Computed values

Within PBEsol, cubic perovskite SrCoO3 (+2% biaxial strain in the (111) plane) is found to have a unit-cell parameter a of 3.817 Å, a calculated density of 5.811 g/cm3, a mean nearest-neighbour (NN) spacing of 2.061 Å, a min. Co–1NN distance of 1.909 Å, a maximum distance from Co to its first-shell neighbors of 1.909 Å and a strain component in the direction normal to (111) of -1.286 %. In experiments on unstrained SrCoO3 (cubic perovskite, Pm-3m), a = 3.835 Å (polycrystal, electrochemical synthesis). In experiments on unstrained SrCoO3 (perovskite, Pm-3m), the density is 5.605 g/cm³ (from unit-cell volume).
GeBi2Sb2Se7 (P3m1) (+1% biaxial strain in the (0001) plane) was studied in rVV10, where its unit-cell parameter a equals 4.201 Å, its c lattice constant equals 22.30 Å, its calculated density equals 6.269 g/cm3, its mean nearest-neighbour (NN) spacing equals 2.906 Å, its min. Sb–1NN distance equals 2.866 Å and its maximum distance from Sb to its first-shell neighbors equals 3.083 Å.
Within PBE+D3(BJ), HfZrS2TeSe (No. 6) (-2.4% biaxial strain in the (001) plane) is found to have a unit-cell parameter a of 6.254 Å, a lattice parameter b of 3.624 Å, a c lattice constant of 12.57 Å, a calculated density of 6.303 g/cm3, a mean nearest-neighbour (NN) spacing of 2.598 Å and a min. S–1NN distance of 2.496 Å.
Ga5AlP3As3 (Pm) (+2.4% biaxial strain in the (010) plane) was studied in PBE, where its unit-cell parameter a equals 5.748 Å, its lattice parameter b equals 3.936 Å, its c lattice constant equals 12.22 Å, its calculated density equals 4.164 g/cm3, its mean nearest-neighbour (NN) spacing equals 2.439 Å and its min. As–1NN distance equals 2.478 Å.
Within PBEsol, CoAl (No. 166) (-1% biaxial strain in the (0001) plane) is found to have a unit-cell parameter a of 2.655 Å, a c lattice constant of 11.56 Å, a calculated density of 6.061 g/cm3, a mean nearest-neighbour (NN) spacing of 2.463 Å, a min. Al–1NN distance of 2.463 Å and a maximum distance from Al to its first-shell neighbors of 2.655 Å. Measurements on unstrained CoAl (Pm-3m) find a density of 6.1 g/cm³.
Within r2SCAN, CdHgSSe (No. 25) (+1.2% biaxial strain in the (001) plane) is found to have a unit-cell parameter a of 4.326 Å, a lattice parameter b of 4.331 Å, a c lattice constant of 5.903 Å, a calculated density of 6.366 g/cm3, a mean nearest-neighbour (NN) spacing of 2.594 Å and a min. S–1NN distance of 2.566 Å.
Within PBE, Sr2TiMoO6 (No. 87) is found to have a unit-cell parameter a of 5.615 Å, a c lattice constant of 7.949 Å, a calculated density of 5.501 g/cm3 and a mean nearest-neighbour (NN) spacing of 2.142 Å.
Li4EuLu3Sn4 (No. 186) was studied in PBE+U, where its unit-cell parameter a equals 9.442 Å and its c lattice constant equals 7.244 Å.
Within PBE, Cd2SeTe (P3m1) (+1.5% biaxial strain in the (0001) plane) is found to have a unit-cell parameter a of 4.585 Å, a c lattice constant of 7.310 Å, a calculated density of 5.381 g/cm3, a mean nearest-neighbour (NN) spacing of 2.739 Å, a min. Cd–1NN distance of 2.684 Å and a maximum distance from Cd to its first-shell neighbors of 2.863 Å.
Within PBEsol, HfTi3Si8 (No. 38) is found to have a unit-cell parameter a of 7.160 Å, a lattice parameter b of 3.562 Å, a c lattice constant of 13.65 Å, a calculated density of 5.217 g/cm3, a mean nearest-neighbour (NN) spacing of 2.501 Å and a min. Si–1NN distance of 2.379 Å.
Fe3Co3Ni2 (No. 47) (at 4 GPa) was studied in PBEsol, where its unit-cell parameter a equals 3.425 Å, its lattice parameter b equals 3.474 Å, its c lattice constant equals 7.041 Å, its calculated density equals 9.151 g/cm3, its mean nearest-neighbour (NN) spacing equals 2.437 Å and its min. Fe–1NN distance equals 2.433 Å.
HfZr3O8 (No. 1) (-1.5% uniaxial strain along [001]) was studied in PBE, where its unit-cell parameter a equals 5.180 Å, its lattice parameter b equals 5.261 Å, its c lattice constant equals 5.285 Å, its calculated density equals 6.781 g/cm3, its mean nearest-neighbour (NN) spacing equals 2.097 Å and its min. Hf–1NN distance equals 2.056 Å.
W3MoS5Se3 (No. 6) (at 6 GPa) was studied in rev-vdW-DF2, where its unit-cell parameter a equals 5.479 Å, its lattice parameter b equals 3.168 Å, its c lattice constant equals 12.02 Å, its calculated density equals 8.320 g/cm3, its mean nearest-neighbour (NN) spacing equals 2.427 Å and its min. W–1NN distance equals 2.391 Å.
Within PBEsol, MgCrO4 (No. 63) (-1% uniaxial strain along [001]) is found to have a unit-cell parameter a of 5.487 Å, a lattice parameter b of 8.341 Å, a c lattice constant of 6.298 Å, a calculated density of 3.233 g/cm3, a mean nearest-neighbour (NN) spacing of 1.713 Å and a min. Mg–1NN distance of 2.071 Å. As measured, MgCrO4 (Cmcm) has a = 5.497, b = 8.368, c = 6.147 Å (diffraction, on the paper's own axes).
EuZn2Ge2 (No. 129) was studied in PBEsol, where its unit-cell parameter a equals 4.259 Å, its c lattice constant equals 10.41 Å, its calculated density equals 7.528 g/cm3, its mean nearest-neighbour (NN) spacing equals 2.629 Å, its min. Eu–1NN distance equals 3.238 Å and its maximum distance from Eu to its first-shell neighbors equals 3.364 Å. In the lab, it shows a = 4.309, c = 10.793 Å (single crystal, single-crystal X-ray diffraction).
Y2ScInN4 (No. 10) (-1.5% biaxial strain in the (010) plane) was studied in PBEsol, where its unit-cell parameter a equals 5.658 Å, its lattice parameter b equals 3.375 Å, its c lattice constant equals 5.731 Å, its calculated density equals 6.375 g/cm3, its mean nearest-neighbour (NN) spacing equals 2.310 Å and its min. In–1NN distance equals 2.340 Å.